Calculated properties

r2SCAN+D3(BJ) predicts that Li3ClI2 [Imm2] has a computed direct band gap of 4.857 eV.

r2SCAN meta-GGA gives tetragonal HfPb2SiO8 [I-4m2] (on the lattice of HfSn2SiO8) a computed direct band gap of 2.268 eV.

HISS+SOC gives monoclinic AgZnInS3 [Cm] (on the lattice of AgCdInS3) a computed direct band gap of 1.953 eV.

DD-RSH-CAM gives trigonal CdZn4Te5 [P3m1] (-2% biaxial strain in the (0001) plane) a computed direct band gap of 2.092 eV.

r2SCAN+rVV10 predicts that monoclinic PbWO5 [Cm] has a computed direct band gap of 1.478 eV.

HSE06 hybrid DFT predicts that monoclinic AgAu3Br3I [Cm] has a computed direct band gap of 3.748 eV.

GGA-PBEsol predicts that MgCdZnO3 [P3m1] has a computed direct band gap of 0.519 eV.

HSE06 hybrid DFT predicts that orthorhombic BaSnO3 [Cmcm] has a computed direct band gap of 3.602 eV. Experiment gives BaSnO3 (cubic perovskite, Pm-3m) a smallest direct gap of 3.57 eV (single crystal, 300 K, STEM-EELS).

MGGAC predicts that tetragonal BeAg2TiSe4 [I-42m] has a computed direct band gap of 1.376 eV.

MGGAC gives orthorhombic In3AlSbP3 [Pmm2] (on the lattice of In3AlAsP3) a computed direct band gap of 1.619 eV.

B3LYP gives trigonal SrMg2As2 [P-3m1] (+3% uniaxial strain along [0001]) a computed direct band gap of 2.739 eV.

WC gives orthorhombic TiSiO4 [C2221] a computed direct band gap of 4.098 eV.

HSE06 hybrid DFT predicts that tetragonal ScKF4 [P4/mmm] (on the lattice of ScAgF4) has a computed direct band gap of 7.840 eV.

GGA-PBEsol predicts that GaAl2B2N5 [R3m] has a computed direct band gap of 3.622 eV.

HSE06 hybrid DFT gives tetragonal NaAg4Br5 [I4/mmm] (+1.6% biaxial strain in the (001) plane) a computed direct band gap of 3.475 eV, an elastic strain energy of 1.721 meV atom⁻¹ and a mean in-plane stress σ∥ (positive = tensile) of 0.653 GPa.

DD-r2SCANH predicts that CdZnTe2 [P-4m2] has a computed direct band gap of 1.896 eV.